Simulation summary

NbSeS (space group P-3m1) was studied in revTPSS, where its calculated band gap equals 0.0 eV.

clinopyroxene GeMgO3 (space group C2/c, #15) was studied in revPBE, where its hole mass (harmonic mean over directions) equals 2.181 m_e.

Within DFT (r2SCAN), GaInO3 (space group R3c, #161) (+0.8% isotropic strain within the (0001) plane) is found to have an energy relative to the unstrained cell of 1.826 meV/atom and a mean in-plane stress, positive in tension of 3.308 GPa.

NiPdSi (space group P6_3/mmc, #194) was studied in revPBE, where its energy of formation equals -0.5 eV per atom.

AlN3Sc2 (space group C2/m, #12) was studied in WC, where its volume equals 10 Å³ per atom.

Within SCAN, HfRu4Si4Zr (space group P4/mmm, #123) is found to have an energy of formation of -0.8 eV per atom.

Within DFT-PBE, CuInS2 (space group P3m1) is found to have a volume of 22 Å³ per atom. Experiment gives CuInS2 (I-42d) a volume of 21.22 Å³/atom (diffraction).

Within PET-OMat-S (machine-learned potential), CCr2N (space group P-6m2, #187) (+1.2% isotropic strain within the (10-10) plane) is found to have an energy relative to the unstrained cell of 5.890 meV/atom and a mean in-plane stress, positive in tension of 9.301 GPa.

L12 FeNi3 (space group Pm-3m, #221) (-0.5% uniaxial strain parallel to [001]) was studied in DFT-PBE, where its net moment equals 1.2 μB per atom. As measured, unstrained Fe0.25Ni0.75 (Pm-3m) has a saturation moment per atom of 1.22 μB (single crystal, 300 K, atomically ordered, volume magnetization).

Within DFT-PBE, CN4Nb4SiTa4 (space group C222, #21) (-4.5% isotropic strain within the (001) plane) is found to have a calculated band gap of 0.0 eV.

Ge2Si2TaTi (space group C2, #5) was studied in DFT (r2SCAN) (remark: doubtful: it includes the strain energy of another functional's geometry), where its energy of formation equals -0.4 eV per atom.

Within vdW-DF-C09, CdCl2-type NiCl2 (space group R-3m) (-1% biaxial strain in the (0001) plane) is found to have a hole mass (harmonic mean over directions) of 1.178 m_e, a largest spin moment on one atom of 1.417 μB, an energy relative to the unstrained cell of 1.591 meV/atom and a mean in-plane stress, positive in tension of -1.298 GPa. In the lab, unstrained NiCl2 (R-3m) shows an ordered moment of 2.11 μB (for Ni).

Within DFT-PBE, CdSSeZn (space group P3m1, #156) is found to have a calculated smallest direct gap of 1.073 eV. Experiment gives Cd0.5Zn0.5S0.5Se0.5 (wurtzite, P63mc) a band gap of 2.43 eV (film, 300 K, optical transmission).

CNNbTa (space group Cm, #8) (at 6 GPa) was studied in DFT-PBE, where its density of states within about 0.2 eV of the Fermi level equals 0.510 states/eV per atom and its mean Fermi velocity equals 3.424 10⁵ m/s.

MgSnZn2O4 (space group P-42m) (-0.8% uniaxial strain along [001]) was studied in PBE+D3 (remark: doubtful: it includes the strain energy of another functional's geometry), where its energy relative to the unstrained cell equals 0.188 meV/atom.

As2In3Sb (space group Cm, #8) was studied in DFT-PBE, where its mean distance from the In site to its 4 nearest neighbours equals 2.748 Å.

Within DFT (LDA), SnCdO2 (space group Cm) (remark: doubtful) is found to have a density of states within about 0.2 eV of the Fermi level of 0.018 states/eV per atom.

AlHfN3Ti3 (space group P-3m1, #164) (+3.6% uniaxial strain parallel to [0001]) was studied in DFT (LDA), where its calculated band gap equals 0.0 eV.

AgGaSSe (space group I2_12_12_1, #24) was studied in GLLB-SC, where its calculated band gap equals 1.8 eV. Experiment gives AgGaSSe (alloy, I-42d) a band gap of 2.33 eV (nanostructure, UV-vis absorption edge extrapolation).

Within PET-OMat-S (machine-learned potential), Ag2RhRu (space group P4/mmm, #123) is found to have a volume of 16 Å³ per atom.

Within DFT-PBE, MoNTi (space group I4_1md, #109) (-1.6% isotropic strain within the (001) plane) is found to have a volume of 12 Å³ per atom.

A sheet of CoCrCl6 (+2% uniaxial strain along a shortest lattice vector) was studied in DFT-PBEsol, where its electron affinity equals 5.4 eV.

Within PBE+D3(BJ), Br2Ni (space group R-3m, #166) (+0.8% isotropic strain within the (0001) plane) is found to have a lowest optical phonon at the zone centre (negative if imaginary) of 103.1 cm⁻¹.

AlN2W (space group R-3m, #166) was studied in DFT-PBEsol, where its density equals 10.93 g/cm³, its mean distance to the nearest neighbour equals 2.045 Å, its lattice constant a equals 2.827 Å, its lattice constant c equals 15.72 Å and its mean distance from the W site to its 6 nearest neighbours equals 2.202 Å.

Within DFT-PBEsol, zinc-blende CdS (space group F-43m) (-0.75% biaxial strain in the (110) plane) is found to have a mean electron mass of 0.11 electron masses. In experiments on unstrained CdS (phase not stated), the electron mass is 0.21 m_e (averaged effective mass).

2H-CSi was studied in Vashishta (force field), where its volume equals 10 Å³ per atom. In the lab, CSi (P63mc) shows a volume of 10.34 Å³/atom (diffraction).

Within DFT-PBE, Cu2InKO4 (space group Amm2, #38) is found to have a density of states within about 0.2 eV of the Fermi level of 0.335 states/eV per atom.

A sheet of ZrSnSe4 was studied in PBE+rVV10L, where its work function equals 5.9 eV.

Within PW91, Fe2Co2Pd3Ni (space group P2/m) (+1.6% biaxial strain in the (001) plane, other dimensions held) is found to have a net moment of 1.4 μB per atom.

Within HSE06@PBE, AlIn5N6 (space group R3, #146) (-1.2% isotropic strain within the (0001) plane) is found to have a calculated band gap of 1.1 eV.

A freestanding sheet of MoSe2 was studied in DFT-PBEsol, where its energy of formation equals -0.6 eV per atom.

cubic OSZr was studied in DFT-PBE, where its hole mass (harmonic mean over directions) equals 0.655 m_e.